| Compound | Space group | Case | lab value | Method | Formation energy [eV per atom] |
|---|---|---|---|---|---|
| Al2BeZn5Cu2Se4S6 | C222, #21 | - | - | HSE06 | -0.9 |
| Mn2Li2O7 | C2/c, #15 | - | - | r²SCAN+rVV10 | -1.6 |
| KScTe2 | R-3m | - | - | r2SCAN | -1.5 |
| Zn3HgSi21P3 | C2/m, #12 | - | - | r²SCAN+rVV10 | 0.0 |
| Sn2Co6B | Fm-3m, #225 | - | - | r2SCAN | 0.1 |
| SnTeO4F2 | P21/c, #14 | - | - | r²SCAN+rVV10 | -1.7 |
| Sc2HfO5 | P-1 | - | - | r2SCAN | -3.8 |
| ZnCu22Yb6 | R3m, #160 | - | - | r2SCAN | -0.2 |
| thallium magnesium fluoride | Fd-3m, #227 | - | - | r2SCAN | -3.0 |
| CsAlWSi2N5 | P3 | - | - | r²SCAN+rVV10 | -1.1 |
| La3BiO3 | Pnnm | no spin | - | r2SCAN | -3.0 |
| TiS2 | R-3m | - | TiS2 (P-3m1): formation enthalpy -426.9 kJ/mol (powder, combustion calorimetry) | r²SCAN+rVV10 | -1.5 |
| Mo2FeNiSr2Ba2O12 | R-3m, #166 | - | - | r2SCAN | -2.5 |
| Zr2CO | P4/mmm, #123 | - | - | r2SCAN | -1.9 |
| NbAsO4 | P21/c, #14 | - | - | r²SCAN+rVV10 | -2.3 |
| CaTi2Nb4N10 | Cm | - | - | r2SCAN | -1.3 |
| NiIr2Ge6 | Immm | - | - | r2SCAN | -0.2 |
| stannite-type CdCu2SiTe4 | - | - | - | r2SCAN | -0.2 |
| Sc5Ti2B8C2H2 | R-3m, #166 | - | - | r2SCAN | -0.9 |
| BaP2N4 | P6322 | - | - | r²SCAN+rVV10 | -1.0 |
| AuMgRb2As | Cmcm, #63 | - | - | r2SCAN | -0.6 |
| RuW17S36 | Amm2 | - | - | r²SCAN+rVV10 | -0.9 |
| Sc3SrS4 | R-3m, #166 | - | - | r2SCAN | -2.1 |
| silicon carbide | P-6m2, #187 | - | SiC (F-43m): formation enthalpy -73.1 kJ/mol (give or take 0.033, at 298 K) | HSE06 | -0.2 |
| Ti5Hf4Sr6O24 | Cm, #8 | - | - | r2SCAN | -3.5 |
| SnLiNaTe2 | Pnma, #62 | - | - | r²SCAN+rVV10 | -0.8 |
| Ag24Pd11Te | Cm, #8 | - | - | r2SCAN | -0.1 |
| AlZnIr2 | Fm-3m, #225 | - | - | r2SCAN | -0.7 |
| CdGeTeO6 | P312, #149 | - | - | r2SCAN | -1.4 |
| IrScY2S6 | P21/c, #14 | - | - | r2SCAN | -1.8 |
| Ru2NdSi | Cmcm, #63 | - | - | r²SCAN+rVV10 | -0.6 |
| Co3Fe | Pm-3m, #221 | - | - | r2SCAN | 0.0 |